DFT results

In3Al2P3As2 (R3m), at 1.5 GPa by PBE0 -> volume per atom 24.0 Å³ per atom
low cristobalite (SiO$_2$) by PBEsol -> elastic constant C$_{33}$ 45.32 GPa, elastic constant C$_{44}$ 71.09 GPa, polycrystalline Poisson's ratio ν (Hill average) -0.228, longitudinal wave speed c$_L$ in a polycrystal 5.492 km s⁻¹, aggregate shear-wave velocity V$_S$ 4.228 km s⁻¹, θ$_D$ from the mean sound velocity 546.4 K [observed: C33 42.4 GPa (single crystal, Brillouin scattering), C44 67.2 GPa (Brillouin scattering), Poisson's ratio -0.166 (α-cristobalite, 298 K, isotropic aggregate average from single-crystal elastic constants), Debye temperature 475 K (α-cristobalite, calorimetric, low-temperature limit, approximate); SiO2 (amorphous): longitudinal speed of sound 5.95 km/s (isotropic glass); SiO2 (amorphous, fused quartz): transverse speed of sound 3764 m/s]
HfPtGa (P6$_3$/mmc) by PBEsol -> mean density of states in a window of roughly ±0.2 eV centred on E$_F$ 0.509 states/eV per atom, G$_{Hill}$ 63.47 GPa, modulus of elasticity (Hill average) 169.7 GPa, elastic constant C$_{11}$ 324.2 GPa, elastic constant C$_{12}$ 141.7 GPa, elastic constant C$_{13}$ 123.4 GPa
W$_3$MoSe$_8$ (P$\bar{6}$m2), -2.4% equibiaxial strain in (0001) by PBE0 -> calculated band-gap energy 2.20 eV
Sc$_2$Te (I4/mmm), +3% biaxial strain parallel to (001), zero out-of-plane strain by HSE06 (remark: without LO-TO splitting) -> highest Γ-point phonon frequency 278 1/cm
K$_3$SbSe$_3$ (R3m), at the lattice parameters of K$_3$SbTe$_3$ by PBEsol -> calculated direct gap E$_g$,dir 1.953 eV
In$_6$P$_3$SbAs$_2$ (C2/m) by r2SCAN -> volume per atom 22.7 Å³ per atom
RhCu$_2$Ga (P4/mmm), uniaxial strain ε = +2% along [110] by r2SCAN -> a-axis lattice constant 3.630 Å, lattice constant c 3.873 Å, density 9.754 g/cc, ⟨d$_{NN}$⟩ 2.539 Å, shortest Cu–X distance (X in the first shell) 2.539 Å, maximum distance from Cu to its first-shell neighbors 2.654 Å
V$_2$Rh$_3$ (Immm), at p = 4 GPa by HSE06 -> calculated band-gap energy 0.00 eV
ZrV$_2$N$_3$ (R32), at the lattice parameters of ZrNb$_2$N$_3$ by SCAN+rVV10 -> mean density of states in a window of roughly ±0.4 eV centred on E$_F$ 0.380 states/eV per atom, spin polarization P close to the Fermi level -29.19 %, maximum site-projected spin moment 1.725 μB
SrZnS2O8 (P-3m1) by HSE06 -> volume per atom 13.4 Å³ per atom
Mg$_2$Cd$_2$Zn$_2$Te$_5$S (C2) by LDA -> electron band mass 0.10 m₀
Hf4CuC2S (P-6m2) by PBEsol -> mean density of states in a window of roughly ±0.2 eV centred on E$_F$ 0.587 states/eV per atom
BaCaTiSnO$_6$ (F$\bar{4}$3m) by HISS -> volume per atom 12.5 Å³ per atom
MgHgBeS$_3$ (Imm2), -1.5% equibiaxial strain in (001) by r2SCAN -> minimum optical phonon frequency ω$_{min}$ at the Γ point (imaginary modes negative) 30.81 1/cm
Cs2PtH2 (I4/mmm) by PBEsol -> static dielectric constant κ 10.5
CaGa$_2$SiP$_2$N$_2$ (Fmm2) by PBEsol -> formation energy -0.52 eV/atom
Al$_4$N$_3$P (P$\bar{4}$3m), at p = 12 GPa by r2SCAN -> volume per atom 11.8 Å³ per atom
MoRu$_5$ (P$\bar{6}$2m) by HSE06 -> volume per atom 13.5 Å³ per atom
Al$_{2}$GaInP$_{4}$ (P$\bar{4}$2m), [001] axis strained uniaxially by +0.8% by r2SCAN -> ⟨ε$_⊥$⟩ -0.256 %
SrPb$_2$SnO (P4/mmm), at the lattice parameters of Ba$_2$SrSnO by r2SCAN -> ⟨d$_{NN}$⟩ 2.894 Å, average of the 2 shortest interatomic distances from the Pb site 2.715 Å
SrMgZn2F8 (Cmmm), +1.6% biaxial strain in the (001) plane by PET-MAD-S 1.6 (machine-learned potential) -> ΔE vs. the undeformed cell 2.928 meV/atom, average in-plane stress (tensile positive) 2.199 GPa
PtAg3 (Pm-3m) by OFR2 (remark: doubtful) -> mean density of states in a window of roughly ±0.2 eV centred on E$_F$ 0.277 states/eV per atom
CaAg$_2$Ge (R$\bar{3}$m) by HSE06 -> mean density of states in a window of roughly ±0.2 eV centred on E$_F$ 0.242 states/eV per atom, mean Fermi velocity ⟨v$_F$⟩ 7.961 10⁵ m/s, G$_{Hill}$ 19.31 GPa, modulus of elasticity (Hill average) 50.35 GPa, elastic constant C$_{11}$ 115.6 GPa, elastic constant C$_{12}$ 42.42 GPa